| formula | space group | system | expt. | functional | remark | result |
|---|---|---|---|---|---|---|
| trirutile MgTa$_{2}$O$_{6}$ | - | +1.2% uniaxial strain parallel to [001] | unstrained MgTa2O6 (P42/mnm): volume 11.38 Å³/atom (diffraction) | PET-MAD-S 1.6 (machine-learned potential) | - | mean atomic volume 11 Å^3/atom |
| tetragonal GeSi$_{4}$C$_{5}$ | I-4, No. 82 | - | - | r²SCAN | - | lowest Γ-point phonon frequency excluding acoustic modes (imaginary reported as negative) 287.2 1/cm; direction-averaged optical dielectric constant 6.755; direction-averaged n(0) 2.599 |
| high-temperature Ru$_{2}$Ge$_{3}$ | - | +1.5% (001) biaxial strain | - | PW91 | doubtful: the gap is so narrow that the bands may be inverted | CBM effective mass 1.99 m_0 |
| Gd2CoTiO6 | Fm-3m | - | - | GGA-PBEsol | - | mass density 7.955 g/cc; mean nearest-neighbour distance 2.037 Å; length of lattice vector a 7.559 Å; average distance from the Gd site to its 12 nearest neighbors 2.673 Å |
| orthorhombic Ga$_{3}$Al$_{2}$N$_{2}$Sb$_{3}$ | Imm2, No. 44 | - | - | GGA-PBEsol | - | density of electronic states g(E) within roughly 0.2 eV on either side of the Fermi level 0.154 states/eV per atom |
| monoclinic NaMg$_{4}$LaBi$_{4}$ | P2/m, No. 10 | - | - | GGA-PBEsol | - | mean atomic volume 30 Å^3/atom |
| trigonal Sn$_{2}$SSe$_{3}$ | P3m1, No. 156 | - | - | rev-vdW-DF2 | - | formation energy per atom -0.3 eV per atom |
| monoclinic HfZrCl$_{8}$ | P2, No. 3 | +1% (001) biaxial strain | - | PBE+D3(BJ) | - | longest Zr–neighbour distance in the first coordination sphere 2.681 Å; strain perpendicular to the (001) plane -0.363 % |
| D022 NbGa$_{3}$ | - | - | - | DFT-LDA | - | density of electronic states g(E) within roughly 0.2 eV on either side of the Fermi level 0.161 states/eV per atom; mean Fermi speed 3.480 10⁵ m/s |
| ZnSnO3 | R32 | -3.6% biaxial strain in the (0001) plane | - | GGA-PBE | - | strain perpendicular to the (0001) plane 3.139 % |
| orthorhombic MoW$_{3}$ | Ama2, No. 40 | - | - | GGA-PBE | - | formation energy per atom 0.1 eV per atom |
| BaPbZr2O6 | Pmm2 | - | - | rSCAN | - | calculated minimum direct band gap 4.108 eV |
| tetragonal NiFe | P4/nmm, No. 129 | input structure in space group P4/nmm | - | PET-OMat-S (machine-learned potential) | - | formation energy per atom 0.0 eV per atom |
| tetragonal Li$_{2}$ZnCdP$_{2}$ | P-4m2, No. 115 | - | - | HSE06@PBE | - | calculated minimum direct band gap 1.734 eV |
| orthorhombic HfTi$_{3}$Si$_{8}$ | Pmm2, No. 25 | - | - | PET-OMAD-S (machine-learned potential) | - | modulus of rigidity (Hill average) 97.56 GPa; Young's modulus E in the Hill approximation 235.1 GPa; ν (Hill average) 0.205; v$_{L}$ (polycrystal) 7.075 km/s; transverse wave speed c$_{T}$ in a polycrystalline solid 4.311 km/s; Debye temperature from elastic constants 582.5 K |
| pyrite-type CdS$_{2}$ | - | - | - | GGA-PBE | without LO-TO splitting | highest phonon wavenumber at q = 0 (without LO–TO splitting) 477 1/cm |
| orthorhombic Ga$_{3}$AlSb$_{4}$ | Pmm2, No. 25 | +1.5% uniaxial strain parallel to [010] | - | GGA-PBEsol | - | calculated minimum direct band gap 0.205 eV |
| tetragonal TlInTe2 | I4/mcm | +1.5% shear strain between [100] and [001] | - | GGA-PBE | - | mean nearest-neighbour distance 3.060 Å; shortest Te–neighbor distance in the first coordination shell 2.860 Å; longest Te–neighbour distance in the first coordination sphere 2.861 Å |
| trigonal Pt$_{3}$SSe$_{5}$ | P3m1, No. 156 | ε = -1.5% along [11-20], all other strain components zero | - | rev-vdW-DF2 | - | density of electronic states g(E) within roughly 0.2 eV on either side of the Fermi level 0.169 states/eV per atom; strain energy per atom 2.577 meV atom⁻¹; uniaxial normal stress (compression negative) -2.652 GPa |
| monoclinic Ti$_{4}$Si$_{3}$Ge | P2/m, No. 10 | +0.8% uniaxial strain parallel to [001] | - | SevenNet-l3i5 (machine-learned potential) | doubtful | strain energy per atom 0.255 meV atom⁻¹; uniaxial normal stress (compression negative) 0.710 GPa |
| fluorite-type LuH2 | Fm-3m | -3% biaxial strain in the (001) plane | unstrained LuH2 (Fm-3m): volume 10.62 Å³/atom (diffraction) | WC | - | mean atomic volume 10 Å^3/atom |
| rhombohedral Pb$_{2}$GeSn | R3m, No. 160 | - | - | PET-MAD-S 1.6 (machine-learned potential) | - | lowest Γ-point phonon frequency excluding acoustic modes (imaginary reported as negative) 27.08 1/cm |
| trigonal PtHf$_{4}$C$_{4}$Sn | P3m1, No. 156 | - | - | PET-OMat-S (machine-learned potential) | without LO-TO splitting | highest phonon wavenumber at q = 0 (without LO–TO splitting) 657 1/cm |
| HgZn5S6 | P3m1 | - | - | Stillinger-Weber (force field) | - | mean atomic volume 21 Å^3/atom |